crystal & symmetry & method & remark & result & observed \\
\hline
Be2IrOs & Fm-3m, No. 225 & DFT (PBE) & - & volume per atom 11.0 A^3/atom & - \\
GaSc & I4_1/amd, No. 141 & DFT (PBE) & - & crystallographic density Dx 4.72 g/cm^3; E_coh per atom 3.98 eV/atom; D(EF) 0.95 per eV per atom & - \\
GdPt8 & R-3m & DFT (PBE) & - & crystallographic density Dx 17.11 g/cm^3; formation energy ΔEcp relative to the most competing phases 113 meV atom⁻¹; E_coh per atom 5.68 eV/atom; D(EF) 0.93 per eV per atom & - \\
Eu2SrCl6 & I4/mmm, No. 139 & r2SCAN meta-GGA & the magnetic order is undecided & magnetization M 1.56 μB per atom & - \\
Y2Fe2Ga2C & C2/m & r2SCAN meta-GGA & - & volume per atom 16.8 A^3/atom & - \\
Mo2NiO7 & P2_1, No. 4 & r2SCAN meta-GGA & - & crystallographic density Dx 5.40 g/cm^3; E_coh per atom 5.43 eV/atom & - \\
AlLiC & F-43m, No. 216 & r2SCAN+rVV10 & - & magnetization M 0.00 μB per atom & - \\
KBiF6 (potassium hexafluorobismuthate) & P-31c, No. 163 & r2SCAN meta-GGA & - & volume per atom 19.1 A^3/atom & KBiF6 (P-4c2): volume 17.33 Å³/atom (diffraction) \\
Rh3ScC & Pm-3m, No. 221 & r2SCAN meta-GGA & - & volume per atom 13.5 A^3/atom & - \\
LiMn3N & Pm-3m & r2SCAN meta-GGA & - & crystallographic density Dx 4.93 g/cm^3; E_coh per atom 3.48 eV/atom; D(EF) 0.47 per eV per atom & - \\
PbAuGd & F-43m, No. 216 & r2SCAN meta-GGA & - & bulk modulus K 77 GPa & - \\
NiPrSrO4 & Cmmm, No. 65 & r2SCAN meta-GGA & 4f moments left out & magnetization M 0.00 μB per atom & - \\
Sc2Sb3Te3I9 & P31m, No. 157 & r2SCAN+rVV10 & - & magnetization M 0.00 μB per atom & - \\
MgPdBr6 & C2 & r2SCAN+rVV10 & - & crystallographic density Dx 4.59 g/cm^3; formation energy ΔEcp relative to the most competing phases -11 meV atom⁻¹; E_coh per atom 2.72 eV/atom & - \\
Ca3SiO & Pnma & r2SCAN meta-GGA & - & magnetization M 0.00 μB per atom & - \\
MnF3 (manganese(III) fluoride) & Fm-3m, No. 225 & r2SCAN+U & - & ΔHf -2.75 eV/atom & MnF3 (C2/c): formation enthalpy -1071 kJ/mol (298.15 K) \\
PdBaF4 & I4/mcm, No. 140 & HSE06 hybrid DFT & - & ΔHf -2.77 eV/atom & - \\
IrMnAs & P-62m, No. 189 & r2SCAN+rVV10 & - & crystallographic density Dx 11.79 g/cm^3; E_coh per atom 5.04 eV/atom; D(EF) 0.493 per eV per atom & - \\
LaLuS3 & Pnma & r2SCAN+rVV10 & - & ΔHf -2.44 eV/atom & - \\
Mo2FeO6 & P4_2/mnm, No. 136 & r2SCAN+U & - & calculated minimum direct band gap 0.45 eV & - \\
CaCuSb & P63/mmc & DFT (PBE) & - & volume per atom 23.7 A^3/atom & volume 23.29 Å³/atom (diffraction) \\
InGd2CaN & P4/mmm, No. 123 & r2SCAN meta-GGA & - & volume per atom 23.2 A^3/atom & - \\
Ba2Fe2O5 (dibarium ferrite) & P-6m2, No. 187 & r2SCAN meta-GGA & - & magnetization M 0.00 μB per atom & - \\
Mg2Rb3Cl4F7 & I4/mmm, No. 139 & HSE06 hybrid DFT & - & calculated energy band gap 4.24 eV & - \\
Cs2PSe5 & P-1, No. 2 & r2SCAN+rVV10 & - & crystallographic density Dx 4.15 g/cm^3; formation energy ΔEcp relative to the most competing phases 2 meV atom⁻¹; E_coh per atom 3.11 eV/atom & - \\
MnCaS2 & R-3m, No. 166 & r2SCAN meta-GGA & - & volume per atom 20.2 A^3/atom & - \\
Zn8Ni9Lu2 & R-3m, No. 166 & r2SCAN meta-GGA & - & crystallographic density Dx 9.22 g/cm^3; formation energy ΔEcp relative to the most competing phases 5 meV atom⁻¹; E_coh per atom 3.61 eV/atom; D(EF) 0.49 per eV per atom & - \\
FeMnW4B4 & P4/m, No. 83 & r2SCAN meta-GGA & - & ΔHf -0.41 eV/atom & - \\
MnRa2PoO6 & Fm-3m, No. 225 & r2SCAN+U & - & max. atomic moment 2.92 Bohr magnetons; magnetic polarization J 0.00 T; energy of the lowest non-ferromagnetic order relative to the ferromagnetic state -32 meV per magnetic atom & - \\
Ta3VC4 & R-3m & r2SCAN meta-GGA & - & magnetization M 0.00 μB per atom & - \\
wurtz-stannite CdCu2SiS4 & - & HSE06 hybrid DFT & - & calculated minimum direct band gap 2.38 eV & band gap 2.45 eV (orthorhombic) \\
Ga2Ni3Mo2B2 & Cmmm, No. 65 & DFT (PBE) & - & crystallographic density Dx 8.46 g/cm^3; formation energy ΔEcp relative to the most competing phases 97 meV atom⁻¹; E_coh per atom 5.31 eV/atom; D(EF) 0.63 per eV per atom & - \\